anatase-type ZrO<sub>2</sub> (space group I4<sub>1</sub>/amd, No. 141) (ε<sub>biax</sub> = +1.5% in the (001) plane) was studied in GW (G0W0 from PBE), where its calculated lowest direct bandgap equals 5.712 eV. In the lab, unstrained ZrO2 (monoclinic, P21/c) shows a smallest direct gap of 5.3 eV (electron energy loss spectroscopy).
GaBP<sub>2</sub> (space group P-4m2, No. 115) was studied in HSE06+D3(BJ), where its calculated lowest direct bandgap equals 1.474 eV.
BaSrHf2O6 (space group No. 123) (pressure: 12 GPa) was studied in LDA, where its calculated lowest direct bandgap equals 3.758 eV.
Within HSE06, LaYO<sub>3</sub> (space group P3m1, No. 156) is found to have a calculated lowest direct bandgap of 5.925 eV.
BaSr2Sn3O9 (space group P4/mmm) (+1.6% biaxial strain in the (001) plane) was studied in HSE06@PBE, where its calculated lowest direct bandgap equals 3.316 eV.
LiF (uniaxial strain ∥ [001]: +1.6%, transverse dimensions constant) was studied in GW (G0W0 from LDA), where its calculated lowest direct bandgap equals 13.88 eV. When unstrained LiF (NaCl structure, Fm-3m) is measured, the band gap is 13.6 eV.
2H-SnS2 (space group P-3m1) (-0.8% biaxial strain in the (0001) plane) was studied in HSE06, where its calculated lowest direct bandgap equals 2.626 eV. Experiment gives unstrained SnS2 (CdI2 type (C6), P-3m1) a smallest direct gap of 2.88 eV (direct transition, optical absorption).
In<sub>3</sub>GaAl<sub>2</sub>N<sub>6</sub> (space group Cm, No. 8) was studied in PBE, where its calculated lowest direct bandgap equals 0.801 eV.
Within HSE06@PBE, GaAlO<sub>3</sub> (space group R32, No. 155) (ε<sub>biax</sub> = -1.2% in the (10-10) plane) is found to have a calculated lowest direct bandgap of 5.708 eV. In experiments on GaAlO3 (alloy, R-3c), the band gap is 6.45 eV (film, XPS energy-loss onset).
Within LAK, RbSn2P3O12 (space group R-3) (+0.8% uniaxial strain along [0001]) is found to have a calculated lowest direct bandgap of 4.777 eV.
Within HSE06@PBE, Sn<sub>2</sub>S<sub>3</sub>Se (space group Imm2, No. 44) (+1.2% uniaxial strain parallel to [100]) is found to have a calculated lowest direct bandgap of 1.569 eV.
Se<sub>5</sub>S (space group P1, No. 1) (-1% uniaxial strain parallel to [001]) was studied in r2SCAN+D3(BJ), where its calculated lowest direct bandgap equals 1.497 eV.
Within PBEsol, PbCd<sub>3</sub>S<sub>4</sub> (space group R3m, No. 160) is found to have a calculated lowest direct bandgap of 1.414 eV.
Within HSE06@PBE, SiS2-type BeBr<sub>2</sub> (-3.6% uniaxial strain parallel to [001]) is found to have a calculated lowest direct bandgap of 6.662 eV.
CuAlO<sub>2</sub> (space group P6<sub>3</sub>/mmc, No. 194) (cell parameters taken from CuGaO<sub>2</sub>) was studied in r2SCANh, where its calculated lowest direct bandgap equals 3.867 eV.
CdMg2ZnTe4 (space group P-42m) (+2% uniaxial strain along [100]) was studied in WC, where its calculated lowest direct bandgap equals 1.412 eV.